First-principles data

Q: What does r2SCAN+D3 give for BaGa$_{2}$O$_{8}$Si$_{2}$ [C2/c]?
A: The calculated energy gap is 4.85 eV.

Task: estimate the B3LYP result for rock-salt CeN.
Answer: mean atomic volume 18.1 Å³ per atom
In experiments on it, the volume is 15.73 Å³/atom (diffraction).

Task: estimate the RPBE result for 1T-Se$_{2}$Ti [P$\bar{3}$m1] (remark: it relaxed far from the starting structure; the same as without the splitting, since it is a metal in RPBE).
Answer: highest phonon frequency as q → 0 including the nonanalytic term 285 1/cm

Q: What does r2SCAN+rVV10, corrected for spin-orbit coupling give for IrSn2 [Fm-3m]?
A: The enthalpy of formation is -0.30 eV per atom.

Task: estimate the DD-r2SCANH result for ZB AsIn (geometry optimized at the r²SCAN+rVV10 level) (remark: without spin–orbit coupling, which may invert its bands).
Answer: calculated energy gap 0.44 eV
As measured, it has a band gap of 0.36 eV (sphalerite, at Γ).

Q: What does r2SCAN+rVV10 give for Dy$_{4}$GaS$_{9}$Sb [Aea2]?
A: The lattice parameter along the a axis is 13.439 Å, the lattice parameter b is 13.765 Å and the cell parameter along the c axis is 13.986 Å.
As measured, Dy4GaS9Sb (Aea2) has a = 13.476, b = 13.81, c = 14.011 Å (293 K, diffraction, on the paper's own axes).

Q: What does HSE06+D3 give for CdSb [Pbca]?
A: The mean atomic volume is 27.6 Å³ per atom.
In experiments on it, the volume is 28.46 Å³/atom (diffraction).

Q: What does B3LYP give for Na$_{2}$O$_{7}$Ti$_{3}$ [P2$_{1}$/m]?
A: The enthalpy of formation is -3.06 eV per atom.
Experimentally, it has a formation enthalpy of -3489.5 kJ/mol (298 K).

Q: What does DFT (PBEsol) give for cassiterite (O$_{2}$Sn)?
A: The ε$_{∞}$ is 4.70.
In the lab, it shows an electronic permittivity of 3.92 (rutile, low temperature).

Q: What does PBE+D3 give for wurtzite GaN [P63mc]?
A: The lattice parameter along the a axis is 3.196 Å and the cell parameter along the c axis is 5.208 Å.
Experiment gives it a = 3.188, c = 5.183 Å (wurtzite).

Q: What does rev-vdW-DF2 give for Cr$_{2}$MgO$_{4}$ [Cmcm]?
A: The spin moment of chromium is 2.25 Bohr magnetons.
In experiments on Cr2MgO4 (phase not stated), the ordered moment is 2.63 μB (for Cr, 4.2 K).

Task: estimate the r2SCAN+rVV10 result for HT-LiCoO2.
Answer: atomization energy per atom 4.87 eV per atom

Task: estimate the optB86b-vdW result for rock-salt SY [Fm$\bar{3}$m].
Answer: C$_{33}$ 252 GPa, C$_{44}$ 22.6 GPa and C$_{66}$ 22.6 GPa
Measurements on it find a C44 of 30 GPa.

Task: estimate the HSEsol result for tetragonal FeTe [P4/nmm] (remark: in its own antiferromagnetic order).
Answer: net spin moment 0.00 μB/atom

Q: What does AM05 give for O$_{6}$Os$_{2}$Rb [Fd$\bar{3}$m]?
A: The net spin moment is 0.00 μB/atom.

Task: estimate the HSEsol result for brucite (H$_{2}$MgO$_{2}$).
Answer: mean atomic volume 7.8 Å³ per atom
When it is measured, the volume is 8.15 Å³/atom (diffraction).